DFT results

ordered Mg0.5Cd0.5S0.5Te0.5 [P3m1, no. 156], +3% biaxial strain in the (0001) plane by WC -> computed VBM–CBM gap 0.55 eV
ordered SnS1.5Te0.5 [P3m1, no. 156], -1.2% biaxial strain in the (0001) plane by PBE+D3(BJ) -> computed VBM–CBM gap 0.00 eV
Al3GaO6 [R3], at 8 GPa by HSEsol -> computed VBM–CBM gap 7.03 eV; vs measured: Al3GaO6 (alloy, R-3c): band gap = 7.88 eV (film, XPS energy-loss onset)
gupeiite (triiron silicide) by r2SCAN+rVV10 -> computed VBM–CBM gap 0.00 eV; vs measured: band gap = 0 eV (metallic, no gap)